Simulation summary

At the r2SCAN level, potassium tetrafluoroiodate (space group No. 140) shows an atomic volume of 19 A^3/atom.
According to r²SCAN+U, MgMoF6 (space group No. 148) (remark: the magnetic order is undecided) has a maximum local moment m_max of 1.13 μ_B, a magnetisation μ0M of 0.22 T and an E(lowest non-FM order) − E(FM) of 0.0 meV per magnetic atom.
According to r2SCAN, ZrTi3C2 (space group R-3m) has a net magnetic moment μ of 0.0 μB/atom.
At the r2SCAN level, NiPd4 (space group I4/mmm) shows a calculated Eg after N filling of 0.00 eV.
At the r²SCAN+U level, ordered Mg0.2Cd0.8S (space group No. 82) shows a calculated minimum direct band gap of 2.00 eV.
According to r2SCAN, TiVC2 (space group No. 166) has a net magnetic moment μ of 0.0 μB/atom.
According to r2SCAN, the (0001) surface of TaAu2 (space group P6/mmm) has a work function Φ of 4.4 eV.
According to r²SCAN+DMFT at 600 K with a fixed double counting, Hf3TiC4 (space group R-3m) (double counting: fixed, bands: r2scan, kelvin: 600) has a magnetic-ion character at the poorer band edge in DMFT, set to 0 if gapless or if a wide band determines the gap of 0.00 %.
At the r2SCAN level, Co5O8 (space group No. 216) shows an atomic volume of 10 A^3/atom.
According to r²SCAN+rVV10, stannite Cu2HgGeTe4 (space group No. 121) has a shear modulus μ of 22 GPa and a Young's modulus E of 59 GPa.
At the HSE06 level, Mg3Ni3MnO8 (space group R-3m) shows a Young's modulus calculated with HSE06 of 258 GPa, a shear modulus μ of 103.6 GPa, a K of 168 GPa and a minimum shear modulus of 98.1 GPa.
According to r2SCAN, cubic SrNbO3(210) has a surface energy per unit area of 1.4 J/m^2.
At the r2SCAN level, CaY2O4 (space group No. 62) shows a net magnetic moment μ of 0.0 μB/atom.
Experimentally, BaMoO4 (I41/a) has a volume of 16.67 Å³/atom (298 K, diffraction). According to r2SCAN, scheelite-type barium molybdate has an atomic volume of 17 A^3/atom.
At the r2SCAN level, Ruddlesden-Popper Ba2ZrO4 (space group No. 139) shows a formation enthalpy of -3.4 eV per atom.
According to r2SCAN, Th2NiZnGe2 (space group No. 25) (remark: the magnetic order is undecided) has a net magnetic moment μ of 0.1 μB/atom.